We ran PBE+D3(BJ) on Ti2Sn2S5Te3 (Pm) (-2.4% (001) biaxial strain) and found that its volume is 23 Å³ per atom.
When GeSnSSe (R3m) (+1% (0001) biaxial strain) is calculated with PET-OMat-S (machine-learned potential), the volume is 25 Å³ per atom.
When In2NSb (R3m) is calculated with DFT-LDA (remark: doubtful), the mean Fermi velocity is 5.171 10⁵ m/s.
We ran WC on ordered Sn0.25Si0.75O2 (Fmm2) (under 1 GPa pressure) and found that its mean electron mass is 2.57 electron masses.
When NaLiSb2Se4 (Pmm2) (-1% uniaxial strain parallel to [001]) is calculated with HSE06 hybrid DFT, the calculated band gap is 0.5 eV.
When Zn2Sc2AlGaO8 (Pm) is calculated with DFT (PBEsol), the mean electron mass is 0.37 electron masses.
We ran DFT-LDA on ordered Ba0.5Sr0.5O (R-3m) (remark: without LO-TO splitting) and found that its top optical phonon is 414 cm⁻¹.
We ran DFT (PBEsol) on the Nb-Mn-Co-Al compound NbMnCoAl (F-43m) (remark: without LO-TO splitting) and found that its top optical phonon is 337 cm⁻¹.
When W3MoS2Se6 (P3m1) (-0.8% (0001) biaxial strain) is calculated with CHGNet 0.3.0+D3(BJ) (machine-learned potential), the volume is 19 Å³ per atom.
We ran DFT (PBE) on magnetite (Fe3O4) (Fd-3m) (remark: not the ground state) and found that its volume is 11 Å³ per atom. Measurements on it find a volume of 10.53 Å³/atom (10 K, diffraction).
We ran revTPSS on ordered Ga1.5Al0.5O3 (R3) (+3% (0001) biaxial strain) and found that its calculated band gap is 2.5 eV. In the lab, Ga1.5Al0.5O3 (alloy, monoclinic beta, C2/m) shows a band gap of 5.15 eV (film, XPS energy loss onset).
When InBNP (Amm2) is calculated with rVV10, the energy of formation is 0.6 eV per atom.
We ran r2SCAN meta-GGA on the tungsten tantalum oxide WTa3O8 (Cmmm) (+3% (001) biaxial strain) and found that its density of states within about 0.4 eV of the Fermi level is 0.386 states/eV per atom.
We ran DFT (PBEsol) on Zn4SSe2Te (Pmm2) and found that its lattice constant a is 4.025 Å, its lattice constant b is 4.026 Å, its lattice constant c is 11.30 Å, its density is 5.254 g/cm³ and its mean distance to the nearest neighbour is 2.434 Å.
We ran DFT-LDA on NiIBr (R3m) and found that its volume is 25 Å³ per atom.
We ran MACE-MPA-0+D3(BJ) (machine-learned potential) on HfSi2GeO8 (P2/m) (remark: without LO-TO splitting) and found that its top optical phonon is 881 cm⁻¹.
When V4AlC3 MAX phase (P63/mmc) is calculated with CHGNet 0.3.0 (machine-learned potential), the volume is 11 Å³ per atom.
When ordered GaSe0.25S0.75 (P-3m1) (P-3m1 ordering, 0% unlike pairs) is calculated with PBE+D3(BJ), the density is 4.197 g/cm³, the mean distance to the nearest neighbour is 2.387 Å, the lattice constant a is 3.650 Å and the lattice constant c is 31.14 Å.
We ran SevenNet-l3i5 (machine-learned potential) on RuCoNiSi6 (P3m1) (+1% uniaxial strain along [1-100]) and found that its energy relative to the unstrained cell is 0.157 meV/atom and its uniaxial stress, positive in tension is 0.358 GPa.
We ran BLYP on BeCdSeS (Pmm2) and found that its calculated band gap is 1.5 eV.
We ran HSE06@PBE on the hafnium tin oxide HfSnO4 (P4/mmm) and found that its calculated smallest direct gap is 2.529 eV.
When an isolated sheet of niobium tin selenide NbSnSe4 is calculated with DFT (PBEsol), the energy of formation is -0.5 eV per atom.
We ran DFT (PBE) on TaGe (Fm-3m) (on the lattice of HfGe) and found that its bulk modulus is 94 GPa.
We ran PBE+D3(BJ) on ordered WSe1.75Te0.25 (Cm) (+1.6% uniaxial strain parallel to [010]) and found that its lattice constant a is 26.47 Å, its lattice constant b is 3.361 Å, its lattice constant c is 5.706 Å, its density is 9.485 g/cm³, its mean distance to the nearest neighbour is 2.548 Å and its shortest distance from W to its first shell of neighbours is 2.528 Å.
When the cadmium zinc sulfide CdZn2S3 (I-4m2) (-1% (001) biaxial strain) is calculated with DFT (PBE), the volume is 22 Å³ per atom.
When HfTiGe2Si2 (C2) (+1.2% (001) biaxial strain) is calculated with WC, the calculated band gap is 0.0 eV.
We ran DFT (PBEsol) on Zr3CN2 (C2/m) (C2/m order with 50% unlike pairs) and found that its energy of formation is -1.7 eV per atom.
We ran rev-vdW-DF2 on B2 ScAl (Pm-3m) and found that its Poisson's ratio (Hill average) is 0.280.
We ran DFT (PBEsol) on Ta4Nb4SiCN4 (C222) and found that its energy of formation is -0.7 eV per atom.
When TiTaNbN3 (Imm2) (+3.6% biaxial strain in the (010) plane) is calculated with r2SCAN meta-GGA, the volume is 11 Å³ per atom.
When the Be-Ru-Pt compound Be2RuPt (P4/mmm) (+2.4% shear deformation between [100] and [001]) is calculated with PET-OMAD-S (machine-learned potential), the lowest optical phonon at the zone centre (negative if imaginary) is 110.2 cm⁻¹.
We ran DFT (PBE) on BiPSe4 (Cmcm) and found that its volume is 34 Å³ per atom.